Calculated properties

1. Hf2Se3Te (P3m1): r²SCAN density of electronic states g(E) within roughly 0.2 eV on either side of the Fermi level 0.133 states/eV per atom
2. Ti3S2Se3Te (P3m1), +3.6% shear strain between [11-20] and [1-100]: MS-PBEl density of electronic states g(E) within roughly 0.2 eV on either side of the Fermi level 0.289 states/eV per atom
3. monoclinic tantalum niobium nitride (TaNb2N3) (Cm): r²SCAN density of electronic states g(E) within roughly 0.2 eV on either side of the Fermi level 0.058 states/eV per atom
4. cubic Cu3AsS4 (P-43m): SCAN density of electronic states g(E) within roughly 0.2 eV on either side of the Fermi level 0.287 states/eV per atom
5. tetragonal Hf-Ag-Au compound HfAg2Au (I4/mmm), in the unit cell of TiAg2Au: PBEsol density of electronic states g(E) within roughly 0.2 eV on either side of the Fermi level 0.502 states/eV per atom, average Fermi velocity 4.626 10⁵ m/s
6. orthorhombic cobalt iron boride (CoFeB2) (Amm2): PBEsol density of electronic states g(E) within roughly 0.2 eV on either side of the Fermi level 0.686 states/eV per atom, average Fermi velocity 1.954 10⁵ m/s, spin polarization ratio near the Fermi energy -26.30 %, Hill shear modulus 143.4 GPa, aggregate Young's modulus Y (VRH) 373.4 GPa, maximum local spin moment 0.788 μB
7. trigonal AlGaNSb (P3m1): r²SCAN-L density of electronic states g(E) within roughly 0.2 eV on either side of the Fermi level 0.259 states/eV per atom
8. tetragonal Ti-Au-Cu compound Ti4AuCu (P4/mmm): r²SCAN density of electronic states g(E) within roughly 0.2 eV on either side of the Fermi level 0.503 states/eV per atom, Drude ħω_p (rms average over x, y and z) 3.147 eV, ab-plane unscreened plasma frequency 3.437 eV, unscreened plasma frequency along c 2.467 eV, direction-averaged resistivity scaling figure of merit (ρ0λ) 19.80 10⁻¹⁶ Ω m², bulk resistivity × MFP, basal plane 16.55 10⁻¹⁶ Ω m²
9. trigonal Ti2HfC2N (P3m1): LDA (VWN) density of electronic states g(E) within roughly 0.2 eV on either side of the Fermi level 0.225 states/eV per atom
10. monoclinic GeNbSi2C3Sn (Cm), in the unit cell of GePbSi2C3Sn: HSE06 density of electronic states g(E) within roughly 0.2 eV on either side of the Fermi level 0.380 states/eV per atom
11. VCu (Pm-3m): SCAN density of electronic states g(E) within roughly 0.2 eV on either side of the Fermi level 0.679 states/eV per atom, average Fermi velocity 2.083 10⁵ m/s
12. orthorhombic Hf-V-W compound HfVW2 (Cmmm), in the unit cell of NbVW2: HSE06 density of electronic states g(E) within roughly 0.2 eV on either side of the Fermi level 0.746 states/eV per atom, average Fermi velocity 4.792 10⁵ m/s
13. rhombohedral Ba-Co-Al compound Ba2CoAl (R3m): HSE06 density of electronic states g(E) within roughly 0.2 eV on either side of the Fermi level 0.886 states/eV per atom, average Fermi velocity 2.729 10⁵ m/s
14. trigonal TiSTe (P3m1): HSE06 density of electronic states g(E) within roughly 0.2 eV on either side of the Fermi level 0.278 states/eV per atom
15. monoclinic La-Ni-Zn-Al compound LaNi3ZnAl (P2/m): r²SCAN density of electronic states g(E) within roughly 0.2 eV on either side of the Fermi level 0.709 states/eV per atom, Drude ħω_p (rms average over x, y and z) 4.271 eV, direction-averaged resistivity scaling figure of merit (ρ0λ) 12.38 10⁻¹⁶ Ω m²
16. TiW2Nb3C3 (R3): HSE06 density of electronic states g(E) within roughly 0.2 eV on either side of the Fermi level 0.338 states/eV per atom
17. orthorhombic palladium germanide (PdGe2) (Pnnm): r²SCAN+rVV10 density of electronic states g(E) within roughly 0.2 eV on either side of the Fermi level 0.322 states/eV per atom
18. B2 AlFe: rSCAN density of electronic states g(E) within roughly 0.2 eV on either side of the Fermi level 1.065 states/eV per atom, average Fermi velocity 3.072 10⁵ m/s, spin polarization ratio near the Fermi energy -82.81 %, maximum local spin moment 0.875 μB; vs experimental value: ordered moment 0 μB (for Fe)
19. B2 RuV (Pm-3m), under biaxial strain of +1.5% in the (110) plane: LDA density of electronic states g(E) within roughly 0.2 eV on either side of the Fermi level 1.714 states/eV per atom, average Fermi velocity 2.869 10⁵ m/s, strain energy Es 7.622 meV per atom, mean in-plane stress (negative in compression) 6.065 GPa
20. Zr2Nb2CO3 (Cmmm), on the lattice of Zr2Nb2CN3: HSE06 density of electronic states g(E) within roughly 0.2 eV on either side of the Fermi level 0.351 states/eV per atom
21. trigonal Co-Cu-In compound CoCuIn3 (P3m1), under biaxial strain of +1% in the (11-20) plane: HSE06 density of electronic states g(E) within roughly 0.2 eV on either side of the Fermi level 0.302 states/eV per atom
22. hexagonal strontium silicide (SrSi2) (P63/mmc): WC density of electronic states g(E) within roughly 0.2 eV on either side of the Fermi level 0.287 states/eV per atom
23. cubic Sc-Ru-Ni-Al compound ScRuNiAl (F-43m): WC density of electronic states g(E) within roughly 0.2 eV on either side of the Fermi level 0.265 states/eV per atom, average Fermi velocity 3.557 10⁵ m/s
24. orthorhombic Mn-Ga-Al compound Mn4GaAl (Cmmm), under biaxial strain of -2.4% in the (001) plane: LDA density of electronic states g(E) within roughly 0.2 eV on either side of the Fermi level 0.983 states/eV per atom